1. SnZrMg₂O₆ (I4/m, No. 87): MACE-MPA-0+D3(BJ) (machine-learned potential) volume 12 Å³/atom
2. LaAu₃SiAl (P2/m, No. 10): PBE volume 20 Å³/atom
3. Fe₂Ti₂Ba₂As₄O (I4/mmm, No. 139), +3.6% biaxial strain in the (001) plane: CHGNet 0.3.0 (machine-learned potential) volume 21 Å³/atom [experiment: unstrained Fe2Ti2Ba2As4O (I4/mmm): volume = 20.16 Å³/atom (298 K, diffraction)]
4. Al₄AsN₃ (Cm, No. 8): PET-MAD-S 1.6 (machine-learned potential) volume 13 Å³/atom